Calculated properties

crystal, space group, functional, formation energy from the elements [eV per atom], experiment
Eu3AuO6, P-1, r2SCAN meta-GGA, -2.5, -
YTiSi, P4/nmm, r2SCAN+D4, -0.8, -
Ca2Cl3F, P42/mcm, r2SCAN+rVV10, -3.0, -
MnFe2B, I-4, r2SCAN meta-GGA, -0.2, -
ZnIr(CN)2, Cmcm, r2SCAN meta-GGA, 0.2, -
Ba2CdO2S, R3m, r2SCAN meta-GGA, -2.2, -
Li2Ni3RuO8, P-1, r2SCAN+U, -1.3, -
SbNOF6, R3, r2SCAN meta-GGA, -1.9, -
KEuCo2O6, P4/mmm, r2SCAN meta-GGA, -1.7, -
BaP7, P-1, r2SCAN+rVV10, -0.4, -
Mn2GeSiTe6, P31m, r2SCAN meta-GGA, -0.3, -
ScVCO2, P3m1, r2SCAN+rVV10, -1.9, -
Zn4TlAs3, Amm2, r2SCAN+rVV10, -0.1, -
V3AuN, Pm-3m, DFT (PBEsol), -0.7, -
KSiBO4, P63, HSE06 hybrid DFT, -2.6, -
Na4NiO4, P-1, r2SCAN meta-GGA, -1.3, -
Mg2Cu, P6222, r2SCAN meta-GGA, -0.1, Mg2Cu (Fddd): formation enthalpy -29 kJ/mol (by calorimetry)
YCd(CO3)2, R-3, r2SCAN meta-GGA, -1.9, -
FeNbI6, P-1, r2SCAN+U, -0.4, -
CaMg2AsP, P3m1, r2SCAN+rVV10, -1.1, -
CsSrBi, P4/nmm, r2SCAN+rVV10, -0.9, -
UNi2Si3, I4/mmm, r2SCAN meta-GGA, -0.6, -
ZrVF6, Fm-3m, r2SCAN+rVV10, -3.7, -
Li2CuP, P63/mmc, HSEsol, -0.6, -